Calculated properties

- H₆NiV₂ [Immm]: r2SCAN theoretical band gap 0.00 eV
- Co₂LiO₄ [Imma]: r2SCAN+U theoretical band gap 0.48 eV
- Cs2CaSi4 [Cmcm]: HSE06 theoretical band gap 1.82 eV
- Ba₃Br₂O₅Tl₂ [I4/mmm]: HSE06 theoretical band gap 0.07 eV
- Lu2Mn2Se5 [C2/m]: HSE06 theoretical band gap 1.99 eV
- SrRe2O8 [I4/m]: PBE theoretical band gap 3.97 eV
- Os₂Si₃Y₃ [Cmcm]: r2SCAN theoretical band gap 0.00 eV
- Al₂CaSn₂ [P3̄m1]: r2SCAN theoretical band gap 0.00 eV
- Ba₂Cr₂F₁₁Rb [I4/mmm]: r2SCAN+U theoretical band gap 4.10 eV
- Mn₄S₃Se [P4̄3m]: r2SCAN theoretical band gap 2.03 eV
- AgLuTe₂ [R3̄m]: r2SCAN+rVV10 theoretical band gap 1.03 eV
- BeLiN [Pmn2₁]: HSE06 theoretical band gap 4.20 eV
- F₂Pt [Immm]: r2SCAN+rVV10 theoretical band gap 0.00 eV
- AgBr₂Cs₂I [Pnma]: HSEsol theoretical band gap 3.84 eV [experiment: band gap 3.53 eV (powder, UV-vis absorption)]
- AgB₄GaS₈ [P4̄]: HSE06 theoretical band gap 1.31 eV
- Pd₂PtS₆ [P1̄]: HSE06+D3 theoretical band gap 1.47 eV
- claudetite II (As₂O₃): r2SCAN+rVV10 theoretical band gap 3.63 eV [experiment: band gap 4.0 eV (monoclinic)]
- As₂K₂Pt [Cmcm]: r2SCAN theoretical band gap 0.44 eV
- PdRuTi₂ [Fm3̄m]: PBE theoretical band gap 0.00 eV
- O₂Si [I4/mcm]: HSE06 theoretical band gap 6.83 eV [experiment: O2Si (phase not stated): band gap 8.8 eV]
- HfLuO₆Sb [P2]: an optimally tuned hybrid with spin-orbit coupling theoretical band gap 5.69 eV
- kesterite Cu₂GeSe₄Zn: HSE06 theoretical band gap 1.05 eV [experiment: band gap 1.38 eV (powder, diffuse reflectance)]
- Hg3CdSe4 [I-42m]: HSE06 theoretical band gap 0.23 eV
- B₂F₇K [P2₁/c]: GW (G₀W₀@r2SCAN) theoretical band gap 13.79 eV
- Al₅Fe₇Y [Imm2]: r2SCAN theoretical band gap 0.00 eV
- BeF₄Ge [P2₁/m]: HSE06+D3 theoretical band gap 6.61 eV
- AuHfIn [F4̄3m]: HSE06 theoretical band gap 0.59 eV
- Au₃Rb₃Sb₂ [R3̄m]: HSE06 theoretical band gap 1.63 eV
- F₁₃K₅Th₂ [Cmc2₁]: an optimally tuned hybrid with spin-orbit coupling theoretical band gap 11.07 eV
- NSeTa [R3̄m]: HSE06 theoretical band gap 0.59 eV
- Fe₂H₂Ti₃ [I4/mmm]: r2SCAN theoretical band gap 0.00 eV
- Mn4SiTe2 [P4/nmm]: r2SCAN+rVV10 theoretical band gap 0.30 eV